DFT results

[MACE-MPA-0 (machine-learned potential)] HfZrTi2As2 (I4mm, no. 107): volume = 17.3 Å³/atom
[r²SCAN] Li2MgI4 (Cmmm) (remark: doubtful): hole mass (harmonic mean over directions) = 0.770 m_e
[r²SCAN] zircon-type TiSiO4: volume = 9.7 Å³/atom
[SG4] W5Nb3 (Pm, no. 6): density of states within about 0.2 eV of the Fermi level = 0.790 states/eV per atom
[HSE06] ScCuO2 (C2/m, no. 12): calculated band gap = 3.63 eV [expt.: ScCuO2 (phase not stated): band gap 3.5 eV]
[PBEsol] TeSeO6 (R-3), -1.2% uniaxial strain along [0001] (remark: doubtful): mean electronic relative permittivity = 6.337, long-wavelength refractive index (mean over directions) = 2.517
[BEEF-vdW] InAlGe2 (P4/mmm, no. 123): volume = 21.9 Å³/atom
[HSE06] W6MoRh (Cmmm, no. 65): calculated band gap = 0.00 eV
[HSE06] Ga2Sb (P63/mmc, no. 194), +2.4% uniaxial strain along [0001]: volume = 22.2 Å³/atom
[SCAN+rVV10] SrAgBi (I41md, no. 109): density of states within about 0.2 eV of the Fermi level = 0.270 states/eV per atom
[HSE06] Li2PdF3Cl (Amm2, no. 38) (remark: doubtful): electron effective mass = 0.89 m_e
[PBEsol] Ca3TaN3 (Cmcm, no. 63): calculated smallest direct gap = 0.838 eV
[vdW-DF-cx] Zr3NbN4 (Pm-3m, no. 221) (remark: doubtful: it includes the strain energy of another functional's geometry): formation energy = -1.99 eV/atom
[HSE06] BaNiGe (P4/nmm, no. 129), on the lattice of CaNiGe: calculated band gap = 0.00 eV
[r²SCAN] Ba3SeTe2 (Immm, no. 71) (remark: doubtful): electron effective mass = 0.41 m_e
[r2SCAN+D3(BJ)] Cd4BrCl7 (Pm, no. 6): highest zone-centre vibration of the computed cell = 239.3 cm⁻¹, energy of mixing from CdBr2 and CdCl2 in the R-3m structure = 1.853 meV/atom
[PBEsol] Ti3Ru (Immm, no. 71): resistivity at 300 K = 33.7 μΩ cm
[GFN1-xTB (tight binding)] Al5P2As2Bi (R3m, no. 160), -0.5% biaxial strain in the (0001) plane: energy relative to the unstrained cell = 0.444 meV/atom, mean in-plane stress, positive in tension = -0.546 GPa
[r²SCAN] perovskite KZnF3, at 20 GPa: volume = 11.3 Å³/atom [expt.: KZnF3 (Pm-3m) at ambient pressure: volume 13.29 Å³/atom (diffraction)]
[PBEsol] HfMn2Pt9 (P-3m1, no. 164): bulk modulus = 249 GPa
[r²SCAN] HgGa2S2Se2 (C2, no. 5), +4.5% shear strain between [100] and [010]: lowest optical phonon at the zone centre (negative if imaginary) = 47.27 cm⁻¹, mean electronic relative permittivity = 6.803, long-wavelength refractive index (mean over directions) = 2.608
[PBEsol] K2VI3F (Immm, no. 71) (remark: without LO-TO splitting): highest zone-center phonon = 339 cm-1
[r²SCAN] ScO2 (C2/m): lowest optical phonon at the zone centre (negative if imaginary) = 197.7 cm⁻¹, mean lattice thermal conductivity at 300 K = 24.20 W/(m K), mean lattice thermal conductivity at 300 K with a single isotope of each element = 24.22 W/(m K)
[PBEsol] Mg3Zn4S7 (R3m, no. 160): electron effective mass = 0.20 m_e
[r²SCAN] KSr4 (R-3m): resistivity times mean free path, ρλ (along c) = 31.43 10⁻¹⁶ Ω m²
[r²SCAN] K2ZrTaO6 (Fm-3m, no. 225) (remark: doubtful): resistivity at 300 K = 40.7 μΩ cm
[PBEsol] RbOsF6 (R-3m, no. 166): formation energy = -2.17 eV/atom
[PBEsol] CsSnH (P21/m, no. 11): transverse speed of sound in a polycrystal = 1.165 km/s, elastic Debye temperature = 121.7 K
[r²SCAN] Sr2Sc3InO8 (Cm, no. 8): static dielectric constant = 20.1
[PET-OMat-S (machine-learned potential)] MgSc2Cd (P4/mmm, no. 123): formation energy = -0.18 eV/atom
[PBEsol] BeCdO2 (P-4m2, no. 115): volume = 10.7 Å³/atom
[r²SCAN] VNb (Cmmm, no. 65): density = 7.583 g/cm³, mean distance to the nearest neighbour = 2.645 Å, lattice constant a = 3.202 Å, lattice constant b = 4.673 Å, lattice constant c = 4.211 Å, mean distance from the Nb site to its 8 nearest neighbours = 2.739 Å